[r2SCAN meta-GGA] Cd2SeS [#156]: lattice thermal conductivity κ_a at room temperature from r2SCAN BTE calculations = 8.15 W/m-K, BTE-calculated b-direction phonon thermal conductivity κ_ph at room temperature in r2SCAN = 8.15 W/m-K, κ_ph ∥ c (300 K, BTE, r2SCAN) = 8.04 W/m-K, mean free path above which phonons carry half of the heat at room temperature (Boltzmann transport, r²SCAN) = 207.6 nm, isotopically pure average lattice thermal conductivity at room temperature (r2SCAN, BTE) = 8.31 W/m-K, four-phonon scattering fraction for heat-carrying modes at room temperature from the Boltzmann transport equation with r2SCAN = 36.2 %
[r2SCAN+D4] GaS [#160]: lattice thermal conductivity κ_a at room temperature from r2SCAN BTE calculations = 40.68 W/m-K, BTE-calculated b-direction phonon thermal conductivity κ_ph at room temperature in r2SCAN = 40.68 W/m-K, κ_ph ∥ c (300 K, BTE, r2SCAN) = 2.47 W/m-K, four-phonon scattering fraction for heat-carrying modes at room temperature from the Boltzmann transport equation with r2SCAN = 10.7 %, mean free path above which phonons carry half of the heat at room temperature (Boltzmann transport, r²SCAN) = 126.4 nm, isotopically pure average lattice thermal conductivity at room temperature (r2SCAN, BTE) = 30.11 W/m-K [experiment: GaS (P63/mmc): thermal conductivity 10 W/(m K) (single crystal, in the basal plane, 295 K, steady-state heat flow)]
[r2SCAN+rVV10] In2TeSe2 [#109]: lattice thermal conductivity κ_a at room temperature from r2SCAN BTE calculations = 1.23 W/m-K, BTE-calculated b-direction phonon thermal conductivity κ_ph at room temperature in r2SCAN = 1.23 W/m-K, κ_ph ∥ c (300 K, BTE, r2SCAN) = 1.20 W/m-K, mean free path above which phonons carry half of the heat at room temperature (Boltzmann transport, r²SCAN) = 43.2 nm, isotopically pure average lattice thermal conductivity at room temperature (r2SCAN, BTE) = 1.23 W/m-K, four-phonon scattering fraction for heat-carrying modes at room temperature from the Boltzmann transport equation with r2SCAN = 23.7 %
[r2SCAN meta-GGA] Mg2GaPN4 [Pmn21]: lattice thermal conductivity κ_a at room temperature from r2SCAN BTE calculations = 46.76 W/m-K, BTE-calculated b-direction phonon thermal conductivity κ_ph at room temperature in r2SCAN = 33.08 W/m-K, κ_ph ∥ c (300 K, BTE, r2SCAN) = 50.48 W/m-K, mean free path above which phonons carry half of the heat at room temperature (Boltzmann transport, r²SCAN) = 218.2 nm, isotopically pure average lattice thermal conductivity at room temperature (r2SCAN, BTE) = 44.86 W/m-K, four-phonon scattering fraction for heat-carrying modes at room temperature from the Boltzmann transport equation with r2SCAN = 1.9 %
[r2SCAN meta-GGA] stishovite (SiO2): lattice thermal conductivity κ_a at room temperature from r2SCAN BTE calculations = 66.15 W/m-K, BTE-calculated b-direction phonon thermal conductivity κ_ph at room temperature in r2SCAN = 66.15 W/m-K, κ_ph ∥ c (300 K, BTE, r2SCAN) = 119.61 W/m-K, mean free path above which phonons carry half of the heat at room temperature (Boltzmann transport, r²SCAN) = 49.3 nm, isotopically pure average lattice thermal conductivity at room temperature (r2SCAN, BTE) = 85.81 W/m-K, four-phonon scattering fraction for heat-carrying modes at room temperature from the Boltzmann transport equation with r2SCAN = 2.0 % [experiment: thermal conductivity 80 W/(m K) (single crystal, 295 K, time-domain thermoreflectance)]
[r2SCAN meta-GGA] Mg4Te3S [#25]: lattice thermal conductivity κ_a at room temperature from r2SCAN BTE calculations = 10.22 W/m-K, BTE-calculated b-direction phonon thermal conductivity κ_ph at room temperature in r2SCAN = 7.82 W/m-K, κ_ph ∥ c (300 K, BTE, r2SCAN) = 7.62 W/m-K, mean free path above which phonons carry half of the heat at room temperature (Boltzmann transport, r²SCAN) = 102.1 nm, isotopically pure average lattice thermal conductivity at room temperature (r2SCAN, BTE) = 8.97 W/m-K, Γ_4ph/Γ_total of heat-carrying phonons (r2SCAN, 300 K) = 12.9 %
[r2SCAN meta-GGA] NiPtF6 [R-3] (remark: without scattering by spins): lattice thermal conductivity κ_a at room temperature from r2SCAN BTE calculations = 10.59 W/m-K, BTE-calculated b-direction phonon thermal conductivity κ_ph at room temperature in r2SCAN = 10.59 W/m-K, κ_ph ∥ c (300 K, BTE, r2SCAN) = 15.48 W/m-K, isotopically pure average lattice thermal conductivity at room temperature (r2SCAN, BTE) = 12.27 W/m-K, largest principal value of the r2SCAN BTE lattice thermal conductivity tensor at room temperature = 15.48 W/m-K
[r2SCAN+rVV10] defect chalcopyrite HgIn2Te4: lattice thermal conductivity κ_a at room temperature from r2SCAN BTE calculations = 1.53 W/m-K, BTE-calculated b-direction phonon thermal conductivity κ_ph at room temperature in r2SCAN = 1.53 W/m-K, κ_ph ∥ c (300 K, BTE, r2SCAN) = 1.45 W/m-K, mean free path above which phonons carry half of the heat at room temperature (Boltzmann transport, r²SCAN) = 54.5 nm, isotopically pure average lattice thermal conductivity at room temperature (r2SCAN, BTE) = 1.51 W/m-K, four-phonon scattering fraction for heat-carrying modes at room temperature from the Boltzmann transport equation with r2SCAN = 17.0 %